First-principles data

Crystal	Space group	Case	Functional	Remark	Result	experimental value
AgAuAl2O4	P-6m2, No. 187	-	PBEsol+D3	-	hole mass (harmonic mean over directions) 0.470 m_e; shear modulus (Hill average) 48.81 GPa; Young's modulus (Hill average) 134.4 GPa; elastic constant C11 323.2 GPa; elastic constant C12 90.80 GPa	-
InAl4AsSb4	R3m, No. 160	with the lattice vectors of GaAl4AsSb4	DFT-HSE06	-	theoretical smallest direct gap 1.276 eV	-
SnGe3S8	P1, No. 1	-	DFT-PBEsol	-	longitudinal speed of sound in a polycrystal 3.279 km/s; transverse speed of sound in a polycrystal 1.986 km/s; elastic Debye temperature 226.1 K	-
VB	Pnma, No. 62	-	DFT-PBEsol	-	lowest optical phonon at the zone centre (negative if imaginary) 274.9 cm⁻¹	-
In2AlGaS4	I-42m, No. 121	-	r2SCAN+SOC	-	energy of formation -0.88 eV per atom	-
Sc2RuPt	P4/mmm, No. 123	-	DFT-r2SCAN	-	density of states within about 0.2 eV of the Fermi level 0.234 states/eV per atom	-
Pt3Te2Se4	Cm, No. 8	-	r2SCAN+D3(BJ)	-	energy of formation -0.42 eV per atom	-
TiTaMoRh	F-43m	-	DFT-PBEsol	-	volume 15.3 Å³ per atom	-
Nb2V3Fe	R-3m, No. 166	+3% biaxial (0001) strain at constant perpendicular cell length	DFT-HSE06	without LO-TO splitting	top optical phonon 387 cm⁻¹	-
Cs2AuI	R-3m	-	SevenNet-0 (machine-learned potential)	-	energy of formation -1.01 eV per atom	-
Co2FeGa	P4/mmm, No. 123	-	DFT-PBEsol	-	energy of formation -0.19 eV per atom	Co2FeGa (Fm-3m): formation enthalpy = -103.2 kJ/mol, or -0.2674 eV/atom (powder, 298 K, high-temperature direct synthesis calorimetry)
Mg3Zn2O5	R-3m, No. 166	biaxially strained by +0.8% in the (0001) plane	DFT-r2SCAN	-	energy relative to the unstrained cell 1.362 meV/atom; mean in-plane stress, positive in tension 3.054 GPa	-
IrRh3	Cmmm, No. 65	-	DFT-PBEsol	-	density of states within about 0.2 eV of the Fermi level 1.210 states/eV per atom; mean Fermi velocity 5.261 10⁵ m/s; Drude plasma energy (mean over directions) 9.609 eV; resistivity times mean free path, ρλ (mean over directions) 3.548 10⁻¹⁶ Ω m²	-
MoPtNi2	I4/mmm, No. 139	-	DFT-HSE06	doubtful: it includes the strain energy of another functional's geometry	energy relative to the I-4m2 structure 59.46 meV/atom	-
ScNiF6	R-3, No. 148	-	PET-OMat-S (machine-learned potential)	-	volume 13.8 Å³ per atom	-
HfZrCO	R3m, No. 160	-	DFT-r2SCAN	-	density of states within about 0.2 eV of the Fermi level 0.086 states/eV per atom	-
Cu2InGaSe4	I-4	-	r2SCAN+D4	-	static permittivity 10.7	-
CsRbBr2F2	I4mm, No. 107	-	DFT-r2SCAN	-	energy of formation -2.02 eV per atom	-
Zn2SnSiN4	I-4, No. 82	-	BLYP	-	energy of formation -0.44 eV per atom	-
TaSe2H	R3m, No. 160	with the lattice vectors of TaS2H	rVV10	without LO-TO splitting	top optical phonon 1375 cm⁻¹	-
Rb2Pd3Se4	Fmmm, No. 69	-	DFT-r2SCAN	-	mean electron mass 0.71 electron masses	-
ZnAt2	I-42d, No. 122	-	PET-MAD-S 1.6 (machine-learned potential)	-	shear modulus (Hill average) 6.73 GPa; Young's modulus (Hill average) 17.17 GPa; elastic constant C11 17.48 GPa; elastic constant C12 7.55 GPa; elastic constant C13 11.68 GPa; elastic constant C33 20.60 GPa	-
Rb2PdHg2Cl8	C2/m, No. 12	sheared by +2.25% between the [010] and [001] axes	PET-MAD-S 1.6 (machine-learned potential)	-	energy relative to the unstrained cell 0.189 meV/atom; shear stress 0.091 GPa	-
PtSeSO8	Cm, No. 8	biaxially strained by +1.6% in the (010) plane	HISS	-	theoretical smallest direct gap 4.623 eV	-